Computed values

Crystal  Symmetry  System  Functional  Remark  Result  experiment
Mg₆Cd₂Sn  P6̄2m  -  r²SCAN  -  atomic volume 21.9 Å³ per atom  -
4H-SiC crystal grown at 1600 °C (anion share 1) with Ga incorporated at 10^18.6 cm⁻³  -  -  VASP (PBEsol with hybrid band edges)  in holes, at the solubility limit  log10 of the maximum achievable doping in cm⁻³ 15.26  -
SiS₂  Pmna  -  r²SCAN  -  atomic volume 24.5 Å³ per atom  SiS2 (I-42d): volume = 21.34 Å³/atom (diffraction)
ZrSnTe  P4/nmm  (001) surface  r²SCAN  -  surface energy 0.36 J m-2  -
La₂O₂(CN₂)  C2/m  -  r²SCAN  -  ΔH_f -2.27 eV atom⁻¹  -
ThCr2Si2-type LuIr₂Si₂  -  (001) surface, a different cut  r2SCAN+rVV10  -  workfunction 2.96 eV  -
TiCuSn  P6₃mc  (0001) surface  RPBE  -  RPBE energy barrier for dissociative chemisorption of NH₃(g) 0.00 eV; RPBE energy barrier for NH₃ dissociation from the molecularly adsorbed state 0.75 eV; NH₃ dissociation TS energy (RPBE) -0.09 eV; DFT-RPBE adsorption energy E_ad of molecularly adsorbed NH₃ -0.84 eV; RPBE dissociative adsorption energy of NH₃ (adjacent fragments) -0.85 eV  -
Cu: the Cu(100) surface with 1 O and 1 H added, structure ffbc4a  -  -  Ours   (PBEsol)  -  ΔE vs. initial structure -0.34 eV  -
AcCuSe₂  P2₁/c  -  r²SCAN  -  volumetric mass density 7.07 g/cm^3; E_hull (compound itself excluded from the hull) 13 meV/atom; cohesive energy per atom 4.67 eV atom⁻¹  -
In2O3: In2O3 with 4 F added and 1 O removed, in charge state −1, structure 29b94b  -  -  Ours   (PBEsol)  -  ΔE vs. initial structure 0.00 eV  -
MoS2: monolayer MoS2 with 1 Mo and 2 S removed, structure 00b862  -  -  Ours   (PBEsol)  -  ΔE vs. initial structure -0.09 eV  -
ZnS  P4/nmm  -  r2SCAN+rVV10  -  ΔH_f -0.71 eV atom⁻¹  ZnS (F-43m): formation enthalpy = -206.1 kJ/mol
La₂InGe₂  P4/mbm  -  PBE  -  ΔH_f -0.77 eV atom⁻¹  -
Si: the Si(001) surface with 1 N, 2 O and 2 H added, structure 76a547  -  -  r²SCAN  -  ΔE vs. initial structure -0.88 eV  -
SrMgPt  Pnma  -  r²SCAN  -  theoretical electronic band gap 0.00 eV  -
SrAlH4I  P4/n  -  r2SCAN+rVV10  -  volumetric mass density 2.87 g/cm^3; E_hull (compound itself excluded from the hull) 59 meV/atom; cohesive energy per atom 2.95 eV atom⁻¹  -